Simulation summary

With PET-OMAD-S (machine-learned potential), we obtain for MgRh<sub>4</sub>Ga<sub>3</sub> (No. 65) a compression modulus of 172 GPa.
Calculations on As<sub>2</sub>SSe<sub>2</sub> (No. 12) with PET-OMAD-S+D3(BJ) (machine-learned potential) yield a compression modulus of 47 GPa.
Calculations on MoRuAl (No. 187) with MACE-MPA-0 (machine-learned potential) yield a compression modulus of 259 GPa.
With PBEsol, we obtain for ordered Sc<sub>2</sub>GeTe<sub>0.25</sub>Se<sub>0.75</sub> (No. 166) (on the lattice of Sc8Si4TeSe3) (remark: doubtful: differences from other cells or methods may come from unequal k-meshes, smearings or other settings) a compression modulus of 84 GPa.
With r2SCAN, we obtain for zirconium(III) nitride (No. 189) a compression modulus of 219 GPa. When ZrN (Fm-3m) is measured, the bulk modulus is 248 GPa.
With HSE06, we obtain for Pb<sub>4</sub>Po<sub>3</sub>Te (No. 221) a compression modulus of 40 GPa.
Calculations on LaPt<sub>12</sub>B<sub>6</sub> (No. 166) with PBEsol yield a compression modulus of 163 GPa.
Calculations on EuAgTeF (No. 129) with SevenNet-l3i5 (machine-learned potential) yield a compression modulus of 44 GPa.
Calculations on LiCu<sub>2</sub>SbSe<sub>4</sub> (No. 121) with MACE-MPA-0 (machine-learned potential) yield a compression modulus of 39 GPa.
With MACE-MPA-0 (machine-learned potential), we obtain for CdZn2Te3 (P3m1) a compression modulus of 41 GPa.
Calculations on Pb<sub>3</sub>BeSSe<sub>3</sub> (No. 8) with MACE-MPA-0 (machine-learned potential) yield a compression modulus of 21 GPa.
With PBEsol, we obtain for Hf<sub>3</sub>NiO (No. 63) (on the lattice of Hf3NiN) a compression modulus of 178 GPa.
Calculations on TiNbGaC (No. 187) with HSE06 yield a compression modulus of 178 GPa.
With PET-OMat-S (machine-learned potential), we obtain for TaCo<sub>4</sub>Si<sub>5</sub> (No. 123) (on the lattice of TaCo4Al5) a compression modulus of 140 GPa.
With r2SCAN, we obtain for TiFeGa (I4mm) (remark: doubtful) a compression modulus of 125 GPa.
Calculations on Sc4GaN5 (I-4m2) (on the lattice of In4GaN5) with PBEsol yield a compression modulus of 115 GPa.
Calculations on C<sub>26</sub>H<sub>12</sub>F<sub>6</sub>P<sub>2</sub>S<sub>4</sub> (No. 2) with rVV10 yield a compression modulus of 14 GPa.
Calculations on CsLuTe<sub>2</sub> (No. 194) with CAM-B3LYP+SOC yield a compression modulus of 29 GPa.
Calculations on Y<sub>3</sub>Li<sub>4</sub>Ge<sub>4</sub> (No. 71) with r2SCAN yield a compression modulus of 65 GPa.
Calculations on Cs2TlBiCl6 (Fm-3m) with r2SCAN yield a compression modulus of 19 GPa.
With HSE06, we obtain for Ti<sub>3</sub>Co<sub>2</sub>Al<sub>3</sub> (No. 189) a compression modulus of 154 GPa.
With PBEsol, we obtain for Rb<sub>2</sub>NaSbO<sub>4</sub> (No. 82) a compression modulus of 31 GPa.
Calculations on Nb<sub>6</sub>MoRu (No. 47) with MACE-MPA-0 (machine-learned potential) yield a compression modulus of 232 GPa.
With MACE-MPA-0+D3(BJ) (machine-learned potential), we obtain for InAl<sub>2</sub>As<sub>3</sub> (No. 9) a compression modulus of 77 GPa.